First-principles data

Formula, Symmetry, Method, Result, measured
Mg2RhH6, Fm-3m, linear response in PBEsol, electron-phonon coupling constant 1.26, -
GeMo2Nb, "P42/mmc, tetragonal", "phonons alone in r2SCAN, at 300 K", mean free path of conduction electrons at 300 K with the r2SCAN meta-GGA 5.8 nm, -
SrFeAsH, P4/nmm, r2SCAN, volume 18.1 Å3/atom, -
Hf4CuSi4, C2/m, r2SCAN, volume 16.3 Å3/atom, "volume = 16.43 Å³/atom (296 K, diffraction)"